DFT results

compound & space group & case & theory & remark & result & lab value \\
\hline
tetragonal CsRbK2OI2 & I4mm & - & DFT-r2SCAN & - & calculated width of the largest electronic gap close to EF 1.815 eV; calculated occupied-unoccupied gap 1.815 eV & - \\
tetragonal lanthanum copper oxytelluride (LaCuOTe) & P4/nmm & - & r2SCAN+rVV10 & - & calculated width of the largest electronic gap close to EF 1.471 eV; calculated occupied-unoccupied gap 1.471 eV & band gap 2.4 eV (powder, optical measurement) \\
orthorhombic cesium lithium mercury selenide CsLiHgSe2 & Cmme & - & DFT (LDA) & - & calculated width of the largest electronic gap close to EF 1.812 eV; calculated occupied-unoccupied gap 1.812 eV & - \\
monoclinic titanium platinum nickel germanide Ti5Pt3Ni2Ge5 & C2 & In substitutional on Ge (site 1 of 3), 1 of 10 replaced & DFT-HSE06 & - & calculated width of the largest electronic gap close to EF 0.867 eV; calculated occupied-unoccupied gap 0.000 eV & - \\
tetragonal K5CoSeO2 & P4/mmm & - & DSH & doubtful & calculated width of the largest electronic gap close to EF 1.641 eV & - \\
Na2NiGaF7 & Imma & Zn substituting for Na (site 1 of 2), 1 in 8 & DD-RSH-CAM & not the ground state; doubtful: the moment doesn't fit the electron count, so bands are partly filled on this k-mesh & calculated width of the largest electronic gap close to EF 8.342 eV; calculated occupied-unoccupied gap 0.000 eV; total magnetization of the cell 7.5 Bohr magnetons; maximum local spin moment 1.882 Bohr magnetons & - \\
monoclinic strontium magnesium tin nitride SrMg3SnN4 & Cm & neutral N monovacancy (site 4 of 4), 27 atoms per supercell & DFT-r2SCAN & - & calculated width of the largest electronic gap close to EF 1.287 eV; calculated occupied-unoccupied gap 0.306 eV & - \\
trigonal InSiTe3 & P-31m & Ca substitutional on In, 1 of 6 replaced & GAM & - & calculated width of the largest electronic gap close to EF 0.620 eV; calculated occupied-unoccupied gap 0.000 eV & - \\
triclinic Pb7S4Se3 & P1 & neutral Se-on-S antisite (site 3 of 4), 28 atoms per supercell & B3LYP & - & calculated width of the largest electronic gap close to EF 1.176 eV; calculated occupied-unoccupied gap 1.176 eV & - \\
Cd2Zn2SSe3 & Amm2 & Bi substituting for Se (site 2 of 2), 1 in 12 & DFT-HSE06 & - & calculated width of the largest electronic gap close to EF 0.611 eV; calculated occupied-unoccupied gap 0.611 eV; total magnetization of the cell 1 Bohr magnetons; maximum local spin moment 0.245 Bohr magnetons & - \\
Sr3NiPbO6 & R-3c & F substituting for O, 1 in 24 & DFT-HSE06 & - & calculated width of the largest electronic gap close to EF 1.177 eV; calculated occupied-unoccupied gap 0.789 eV; total magnetization of the cell 9 Bohr magnetons; maximum local spin moment 1.704 Bohr magnetons & - \\
stannite Cu2CdSnSe4 & I-42m & Ru substituting for Sn, 1 in 4 & DFT-HSE06 & - & calculated width of the largest electronic gap close to EF 0.915 eV; calculated occupied-unoccupied gap 0.915 eV; total magnetization of the cell 0.000 Bohr magnetons; maximum local spin moment 0.002 Bohr magnetons & undoped Cu2CdSnSe4 (I-42m): band gap 0.98 eV \\
monoclinic copper cadmium aluminum telluride CuCdAlTe3 & Cm & - & DFT-PBEsol & - & calculated width of the largest electronic gap close to EF 0.553 eV; calculated occupied-unoccupied gap 0.553 eV & - \\
trigonal GaAl5As4Sb2 & P3m1 & neutral Sb-on-As antisite (site 3 of 4), 48 atoms per supercell & DFT-r2SCAN & - & calculated width of the largest electronic gap close to EF 0.268 eV; calculated occupied-unoccupied gap 0.268 eV & - \\
rock-salt gallium nitride & - & B substitutional on Ga, 1 of 27 replaced & DFT-HSE06 & - & calculated width of the largest electronic gap close to EF 2.053 eV; calculated occupied-unoccupied gap 2.053 eV & undoped GaN (hexagonal): band gap 3.4 eV (298 K, direct, approximate) \\
wolframite-type gallium tantalate & P2/c & Ir substitutional on Ta, 1 of 4 replaced & DFT-PBEsol & - & calculated width of the largest electronic gap close to EF 1.628 eV; calculated occupied-unoccupied gap 0.000 eV & undoped GaTaO4 (P2/c): band gap 4.61 eV (powder, diffuse reflectance) \\
monoclinic CuWO3F2 & P2_1/m & Ni substitutional on Cu, 1 of 4 replaced & r2SCAN+rVV10 & doubtful & calculated width of the largest electronic gap close to EF 1.018 eV & - \\
NiGa2O4 & Imma & P substituting for O (next to 3 Ga and 1 Ni), 1 in 16 & DFT-HSE06 & not the ground state & calculated width of the largest electronic gap close to EF 1.188 eV; calculated occupied-unoccupied gap 1.188 eV; total magnetization of the cell 7 Bohr magnetons; maximum local spin moment 1.721 Bohr magnetons & NiGa2O4 (alloy, Fd-3m): band gap 3.8 eV (film, spectroscopic ellipsometry) \\
trigonal silicon carbide (SiC) & P3m1 & Te substitutional on Si (site 4 of 5), 1 of 20 replaced & DFT-HSE06 & - & calculated width of the largest electronic gap close to EF 1.929 eV; calculated occupied-unoccupied gap 0.000 eV & undoped SiC (4H): band gap 3.2 eV (approximate value) \\
SrTa4O11 & P6322 & Sc substituting for Ta (site 1 of 2), 1 in 8 & r2SCAN+rVV10 & - & calculated width of the largest electronic gap close to EF 4.222 eV; calculated occupied-unoccupied gap 0.000 eV & - \\
6H-barium titanate & - & Na substitutional on Ba (site 1 of 2), 1 of 6 replaced & DFT-HSE06 & doubtful & calculated width of the largest electronic gap close to EF 1.594 eV & BaTiO3 (P4mm): band gap 3.2 eV (undoped) \\
double perovskite barium indium tantalate & - & - & GW (G₀W₀@r2SCAN) & - & calculated width of the largest electronic gap close to EF 6.066 eV; calculated occupied-unoccupied gap 6.066 eV & - \\
monoclinic Pb5Cd2Se2Te5 & Cm & S substitutional on Te (site 4 of 5), 1 of 15 replaced & DFT-r2SCAN & - & calculated width of the largest electronic gap close to EF 0.685 eV; calculated occupied-unoccupied gap 0.685 eV & - \\
trigonal Sn2GeSSe5 & P3m1 & Al substitutional on Sn (site 1 of 2), 1 of 8 replaced & HSE06+D3(BJ) & - & calculated width of the largest electronic gap close to EF 0.475 eV; calculated occupied-unoccupied gap 0.000 eV & - \\